{"compound": "ordered ZnSe0.75Te0.25", "space_group": "No. 38", "system": "neutral vacant zinc site (Va_Zn) (next to 4 Se), 32-atom cell", "method": "HSE06 hybrid DFT", "calculated largest Eg near the Fermi energy [eV]": 2.014, "calculated E_LUMO − E_HOMO [eV]": 0.000}
{"compound": "SbSe23Cl12", "space_group": "Cm", "method": "HSE06+D3(BJ)", "calculated largest Eg near the Fermi energy [eV]": 0.765, "calculated E_LUMO − E_HOMO [eV]": 0.000}
{"compound": "Ga2SeTe2", "space_group": "No. 9", "system": "phosphorus substitutional on selenium (P_Se), 1 in 6", "method": "DD-r²SCANH", "calculated largest Eg near the Fermi energy [eV]": 1.356, "calculated E_LUMO − E_HOMO [eV]": 1.356, "total spin magnetic moment of the cell [μ_B]": 1, "maximum atom-resolved spin moment [μ_B]": 0.466, "experiment": "undoped Ga2SeTe2 (defect zincblende with ordered vacancy planes, F-43m): band gap = 1.22 eV (optical transmission and reflectance)"}
{"compound": "YbCrO3", "space_group": "Pnma", "system": "neutral O interstitial, 40-atom cell", "method": "r²SCAN0", "calculated largest Eg near the Fermi energy [eV]": 5.681, "calculated E_LUMO − E_HOMO [eV]": 5.681, "total spin magnetic moment of the cell [μ_B]": 24, "maximum atom-resolved spin moment [μ_B]": 2.439}
{"compound": "Zn4HfSnO8", "space_group": "No. 10", "system": "sulfur substitutional on oxygen (S_O) (next to 2 Sn and 2 Zn), 1 in 16", "method": "DFT (PBEsol)", "calculated largest Eg near the Fermi energy [eV]": 1.399, "calculated E_LUMO − E_HOMO [eV]": 1.399}
{"compound": "two-layer pseudowollastonite (monocalcium silicate)", "system": "indium substitutional on silicon (In_Si) (site 1 of 2), 1 in 6", "method": "HSE06 hybrid DFT", "calculated largest Eg near the Fermi energy [eV]": 4.364, "calculated E_LUMO − E_HOMO [eV]": 0.027, "total spin magnetic moment of the cell [μ_B]": 1, "maximum atom-resolved spin moment [μ_B]": 0.303}
{"compound": "ordered BeZn2S0.5Se2.5", "space_group": "No. 156", "system": "neutral vacant sulfur site (Va_S), 48-atom cell", "method": "RS-DDH", "calculated largest Eg near the Fermi energy [eV]": 2.730, "calculated E_LUMO − E_HOMO [eV]": 2.730}
{"compound": "Cu2ZrSSeTe", "space_group": "No. 2", "method": "M11", "calculated largest Eg near the Fermi energy [eV]": 5.399, "calculated E_LUMO − E_HOMO [eV]": 5.399}
{"compound": "Ge2Bi2S2Te3", "space_group": "No. 160", "method": "rVV10", "calculated largest Eg near the Fermi energy [eV]": 0.445, "calculated E_LUMO − E_HOMO [eV]": 0.445}
{"compound": "Tl2ZnSiTe4", "space_group": "I-42m", "method": "DD-r²SCANH", "calculated largest Eg near the Fermi energy [eV]": 1.262, "calculated E_LUMO − E_HOMO [eV]": 1.262}
{"compound": "MgP2", "space_group": "No. 96", "system": "tellurium substitutional on phosphorus (Te_P) (site 1 of 2), 1 in 32", "method": "vdW-DF-cx", "calculated largest Eg near the Fermi energy [eV]": 1.139, "calculated E_LUMO − E_HOMO [eV]": 0.000}
{"compound": "MgAlNO", "space_group": "No. 29", "method": "DFT-LDA", "calculated largest Eg near the Fermi energy [eV]": 2.983, "calculated E_LUMO − E_HOMO [eV]": 2.983}